First-principles data

LuF3 in P-3m1, (10-10) surface, 10.1 Å film by revPBE (remark: doubtful: it includes the strain energy of another functional's geometry) => surface formation energy 0.18 J/m2
H₂CdO₂ in P-3m1, trigonal, sheet, 4 monolayers by HSE06@PBE => CBM depth below vacuum 2.10 eV
Na₃LiF₄ in Pm-3m, cubic by PBE => ω_max(Γ) of the simulation cell 322.4 1/cm
Lu2AlGaB8 in Amm2 by r²SCAN (remark: doubtful) => density of states within about 0.4 eV of the Fermi energy 0.111 states/eV per atom
C54 TiSi₂ in Fddd, orthorhombic, (010) slab, 4.1 Å thick by PBE => theoretical bandgap 0.00 eV [measured: bulk TiSi2 (Fddd): band gap = 0 eV (a metal, no gap)]
Pb5SSe2Te2 in R3m, (010) surface, 4.4 Å film by LDA => CBM depth below vacuum 3.75 eV
AlIn₂GaAs₂Sb₂ in Pmm2, orthorhombic by PBEsol => ω_max(Γ) of the simulation cell 316.7 1/cm, E_mix (ref. In₃GaAs₂Sb₂ and Al₃GaAs₂Sb₂, both Pmm2) 5.374 meV per atom
La2I3Br3 in P3, neutral O interstitial, 24-atom cell, from the pure elements by PBEsol => E_f -0.94 eV
LaScAl₂O₆ in Imm2, orthorhombic, neutral Sc vacancy, 40-atom supercell by PBE => M_tot per cell 3 μB, maximum atom-resolved spin moment 0.254 μB
SnGe₂ in P3m1, trigonal, Sb at the Sn position (site 2 of 2), 1 in every 8 substituted by r²SCAN => density of states within about 0.4 eV of the Fermi energy 0.134 states/eV per atom
WSi₂, (0001) film, about 9 Å thick, with vanadium in place of the outermost tungsten by PBE => work function Φ 4.08 eV
wurtzite AlN, (10-10) slab, 13.5 Å thick by HSE06@PBE => ionization potential (IP) 6.55 eV [measured: AlN (P63mc): ionisation energy = 9.5 eV (air-exposed epitaxial film, unchanged after sputter and anneal, synchrotron ARUPS)]
NaO₃Br in P2₁3, cubic, (001) slab, 10.0 Å thick by r²SCAN => surface formation energy 0.24 J/m2
IrPtRh₄Co₆ in P1, triclinic by PET-OMat-S (machine-learned potential) => shear sound speed (polycrystalline) 2.763 km s⁻¹, Debye temperature from elastic constants 389.9 K
tetradymite-type Bi₂Se₂Te by PBE+D3(BJ) => theoretical bandgap 0.54 eV [measured: Bi2Se2Te (alloy, R-3m): band gap = 0.25 eV (ARPES at 10-80 K)]
Fe₅Ni₂ in C2/m, monoclinic, (100) slab, 8.2 Å thick by r²SCAN => work function Φ 4.54 eV
In4NPAs2 in R3m, neutral As vacancy (site 1 of 2), 32-atom cell, from the pure elements by MACE-MPA-0 (machine-learned potential) => E_f 1.40 eV
AlSb in P1, triclinic, neutral Al-on-Sb antisite (site 1 of 5), 30-atom supercell by PBE => density of states within about 0.4 eV of the Fermi energy 0.461 states/eV per atom
ZrSnS₄ in P2/m, monoclinic, sheet, 3 monolayers by PET-MAD-S 1.6+D3(BJ) (machine-learned potential) => cleavage energy Ecl 0.34 J/m2
rock-salt ZrC in Fm-3m, (001) surface, 9.4 Å film by PBEsol => density of states within about 0.2 eV of the Fermi energy 0.184 states/eV per atom
Mg₂Zn₃S₅ in R3m, rhombohedral, (11-20) slab, 7.7 Å thick by HSEsol => theoretical bandgap 3.90 eV
Pd₂Ni₂SiGe₃ in Pm, monoclinic, Al at the Si position, 1 in every 4 substituted by MACE-MPA-0 (machine-learned potential) => energy of substitution -0.37 eV
SnGePBr, sheet by r²SCAN => CBM depth below vacuum 4.24 eV
tetragonal SnF₂, (001) slab, 12.4 Å thick by rSCAN (remark: doubtful: it includes the strain energy of another functional's geometry) => surface formation energy 0.09 J/m2